Compound, Space group, Case, Theory, Remark, Result, experimental value
rutile-type CrO₂, -, +1.5% axial strain in the [001] direction, SevenNet-0 (machine-learned potential), -, E(ε) − E(0) 1.289 meV/atom; uniaxial stress σ (positive in tension) 2.742 GPa, -
tetragonal HfRu₂VO₈, "P4̄m2, no. 115", -, r²SCAN, -, average volume per atom 12.2 Å^3/atom, -
CoFe2, Fmmm, -2% biaxial strain in the (001) plane, MEAM (force field), -, E(ε) − E(0) 10.83 meV/atom; average in-plane stress (σ_xx + σ_yy)/2 (tensile > 0) -7.845 GPa, -
tetragonal Pb₄SeSTe₂, "P4/mmm, no. 123", -, GGA-PBEsol, -, heat of formation -0.40 eV per atom, -
RhAuPb4, I422, +1.6% uniaxial strain along [110], GGA-PBE, -, average volume per atom 25.2 Å^3/atom, -
orthorhombic Nb₂Mo₂Ge₃Si₅, "Amm2, no. 38", -, r²SCAN, -, average volume per atom 14.6 Å^3/atom, -
NiMn2SnO6, R3, +3% biaxial strain in the (0001) plane, MACE-MPA-0 (machine-learned potential), -, E(ε) − E(0) 19.37 meV/atom; average in-plane stress (σ_xx + σ_yy)/2 (tensile > 0) 9.112 GPa, -
pyrite-type MgTe₂, -, -, PBEsol0, -, calculated minimum vertical band gap 2.521 eV, -
cubic perovskite BaMoO3, Pm-3m, +1% biaxial strain in the (110) plane, GGA-PBEsol, -, E(ε) − E(0) 2.489 meV/atom; average in-plane stress (σ_xx + σ_yy)/2 (tensile > 0) 3.238 GPa, -
6H-ZnS, -, starting from P63mc structure 2, PBE+D3, -, average volume per atom 19.9 Å^3/atom, "ZnS (4-layer polytype, P63mc): volume = 19.81 Å³/atom (diffraction)"
monoclinic WSnGe₂O₈, "P2/m, no. 10", -, SevenNet-0 (machine-learned potential), -, G_Hill 81.29 GPa; E_Hill 215.4 GPa, -
tetragonal Ba₃TiO₅, "I4/mcm, no. 140", "biaxial ε_∥ = +1%, (110) plane", GLLB-SC, doubtful, electron effective mass m* 1.33 mₑ, -
orthorhombic Ni₃Ag₂CuSn₂, "Pmm2, no. 25", "under biaxial strain of +3% in the (001) plane, other dimensions fixed", MACE-MPA-0 (machine-learned potential), doubtful: it relaxed to a cell whose proportions differ from the given one's by over 8%, E(ε) − E(0) 16.03 meV/atom; average in-plane stress (σ_xx + σ_yy)/2 (tensile > 0) 5.158 GPa, -
GaAlAsSb, P3m1, at 1.5 GPa, PBEsol+D3(BJ), -, average volume per atom 24.4 Å^3/atom, -
cubic CsLiCrO₄, "F4̄3m, no. 216", -, GGA-PBE, -, heat of formation -2.09 eV per atom, -
tetragonal IrMn, "P4/mmm, no. 123", +1.5% axial strain in the [110] direction, GGA-PBEsol, -, calculated band gap E_g 0.00 eV, -